{"compound": "Sc4CSb2", "space_group": "No. 139", "method": "GGA-PBEsol", "electronic DOS in a window of about ±0.2 eV centered on the Fermi energy [states/eV per atom]": 0.892, "Voigt–Reuss–Hill shear modulus [GPa]": 44.43, "VRH-averaged elastic modulus E [GPa]": 113.7, "elastic constant C11 [GPa]": 183.8, "elastic constant C12 [GPa]": 27.62, "elastic constant C13 [GPa]": 39.80}
{"compound": "iron antimonide (Fe2Sb3)", "space_group": "No. 167", "method": "rVV10", "remark": "doubtful", "lowest zone-center optical phonon frequency (negative if imaginary) [cm-1]": 72.30}
{"compound": "Zr5SSe9", "space_group": "P3m1", "system": "at 1.5 GPa", "method": "HSE06+D3", "(V − V0)/V0 [%]": -5.452}
{"compound": "TaMoSi3C5", "space_group": "No. 156", "method": "MVS", "electronic DOS in a window of about ±0.2 eV centered on the Fermi energy [states/eV per atom]": 0.296}
{"compound": "cesium palladium oxide (Cs2PdO2)", "space_group": "No. 71", "system": "on the lattice of Rb2PdO2", "method": "r²SCAN", "bulk elastic modulus [GPa]": 103}
{"compound": "strontium magnesium oxide (SrMgO4)", "space_group": "No. 5", "system": "+1.5% biaxial strain in the (100) plane", "method": "HSE", "lattice parameter along the a axis [Å]": 6.439, "cell length b [Å]": 3.875, "c-axis length [Å]": 6.745, "density [g/cm³]": 3.890, "mean distance to the closest neighbouring atom [Å]": 1.753, "shortest bond length from O to its first coordination sphere [Å]": 1.477}
{"compound": "Hf7Ni6 intermetallic", "space_group": "No. 166", "system": "on the lattice of Ti7Ni6", "method": "GGA-PBEsol", "electronic DOS in a window of about ±0.4 eV centered on the Fermi energy [states/eV per atom]": 0.816}
{"compound": "W2CrSe4Te2", "space_group": "No. 156", "method": "PBEsol+DMFT", "largest paramagnetic-state d-shell local moment at long times [μB]": 0.197, "max. d-shell μ_inst [μB]": 2.132}
{"compound": "Cs2NiRhS4", "space_group": "P2/c", "system": "-3% uniaxial strain along [010], other dimensions held", "method": "r²SCAN", "net magnetic moment μ [Bohr magnetons per atom]": 0.12}
{"compound": "TaMoSSe3", "space_group": "P3m1", "method": "r²SCAN+rVV10", "formation energy [eV per atom]": -0.77}
{"compound": "calcium palladium oxide (CaPdO3)", "space_group": "No. 194", "system": "at 12 GPa", "method": "GGA-PBEsol", "me* [m_0]": 0.77}
{"compound": "BaSCl", "space_group": "C2/m", "method": "r²SCAN", "formation energy [eV per atom]": -2.21}
{"compound": "Sc4Co2PdZn intermetallic", "space_group": "No. 166", "system": "spins alternating (0001) planes", "method": "GGA-PBEsol", "lattice parameter along the a axis [Å]": 4.493, "c-axis length [Å]": 22.10, "density [g/cm³]": 6.053, "mean distance to the closest neighbouring atom [Å]": 2.750}
{"compound": "Ag3AsO4", "space_group": "No. 161", "system": "-0.5% uniaxial strain along [11-20]", "method": "GGA-PBEsol", "remark": "doubtful: the gap is so narrow that the bands may be crossed or inverted", "calculated band gap [eV]": 0.08, "observed": "unstrained Ag3AsO4 (P-43n): band gap 1.6 eV (powder)"}
{"compound": "CaSnO3", "space_group": "P4/mbm", "method": "r²SCAN", "V/N [Å³/atom]": 12.6, "observed": "CaSnO3 (Pm-3m): volume 10.97 Å³/atom (diffraction)"}
{"compound": "zirconium chromium aluminum nitride (Zr4CrAlN2)", "space_group": "No. 187", "method": "GGA-PBEsol", "remark": "doubtful", "lattice parameter along the a axis [Å]": 3.181, "c-axis length [Å]": 14.03, "density [g/cm³]": 6.373, "mean distance to the closest neighbouring atom [Å]": 2.403}